DFT results

Br3 Ge1 Na1 in Cc by r2SCAN+rVV10 → V/N 28.2 Å³ per atom
potassium strontium cadmium antimonide K2SrCdSb2 in Pmc2_1 by r2SCAN → V/N 33.9 Å³ per atom
chromium platinum nitride Cr3PtN in Pm-3m by PBE → V/N 11.6 Å³ per atom
TlBaO2Br in C2/m by r2SCAN → V/N 24.3 Å³ per atom
iron chromium bromide Fe2CrBr6 in Pnnm by r2SCAN+U+rVV10 → V/N 25.4 Å³ per atom
CoBe in Pm-3m, no spin by r2SCAN → V/N 8.5 Å³ per atom; vs measured: CoBe (Pm-3m): volume 8.85 Å³/atom (diffraction)
SrGa3 in P63/mmc, no spin by PBE → V/N 23.9 Å³ per atom
potassium hexafluorobismuthate(V) in R-3 by r2SCAN → V/N 19.1 Å³ per atom; vs measured: KBiF6 (P-4c2): volume 17.33 Å³/atom (diffraction)
lithium manganese titanium oxide LiMn2Ti3O8 in C2/m by r2SCAN → V/N 11.3 Å³ per atom
α-stannous selenide by PBE → V/N 28.3 Å³ per atom; vs measured: SnSe (Fm-3m): volume 27.27 Å³/atom (diffraction)
monazite-type calcium selenate by r2SCAN → V/N 13.1 Å³ per atom
lithium chromium telluride LiCrTe2 in P-3m1 by r2SCAN → V/N 23.6 Å³ per atom
ErRh2Si in Cmcm by PBE → V/N 17.6 Å³ per atom
cesium vanadium molybdenum oxide CsVMoO6 in Imma by r2SCAN → V/N 14.2 Å³ per atom
strontium zincate in Pnma by r2SCANh → V/N 13.7 Å³ per atom; vs measured: volume 13.90 Å³/atom (diffraction)
Ga1 Gd1 O6 Te1 in P-31c by PBE → V/N 12.9 Å³ per atom
lithium thallium fluoride LiTl2F3 in Cmcm by HSEsol → V/N 16.1 Å³ per atom
strontium carbonate in Ama2 by PBE → V/N 14.8 Å³ per atom; vs measured: SrCO3 (Pnma): volume 12.95 Å³/atom (diffraction)
cerium cobalt germanide CeCoGe in P4/nmm by r2SCAN → V/N 19.6 Å³ per atom; vs measured: volume 19.90 Å³/atom (diffraction)
CsTlPdF6 in F-43m by HSE06 → V/N 18.5 Å³ per atom
F2 O1 Te1 in P4_1 by r2SCAN+rVV10 → V/N 15.7 Å³ per atom; vs measured: F2 O1 Te1 (P21): volume 15.07 Å³/atom (diffraction)
potassium trichloridocuprate(II) in C2/m by r2SCAN+rVV10 → V/N 26.8 Å³ per atom; vs measured: KCuCl3 (P21/c): volume 24.06 Å³/atom (diffraction)
Ag2 P1 Rb1 S4 in I-42m by r2SCAN+rVV10 → V/N 22.8 Å³ per atom
NiAuZn2 in Fm-3m by r2SCAN → V/N 13.6 Å³ per atom
YPb intermetallic in Pnma by r2SCAN → V/N 29.0 Å³ per atom
PdAg in Fd-3m by r2SCAN → V/N 15.9 Å³ per atom
lithium yttrium zirconium oxide LiYZr2O6 in Pmn2_1 by r2SCAN → V/N 12.5 Å³ per atom
K2CrCl4 in C2/m by r2SCAN+rVV10 → V/N 31.4 Å³ per atom
LiMnO2 in P21/c by r2SCAN+U+rVV10 → V/N 9.1 Å³ per atom; vs measured: LiMnO2 (Pmmn): volume 9.23 Å³/atom (diffraction)
magnesium cobalt silicide MgCoSi in Cmcm by r2SCAN → V/N 13.1 Å³ per atom
gadolinium orthoaluminate in R-3c by PBE → V/N 10.6 Å³ per atom; vs measured: GdAlO3 (Pnma): volume 10.38 Å³/atom (295 K, diffraction)
Ca2LaGa intermetallic in I4/mmm by r2SCAN → V/N 30.9 Å³ per atom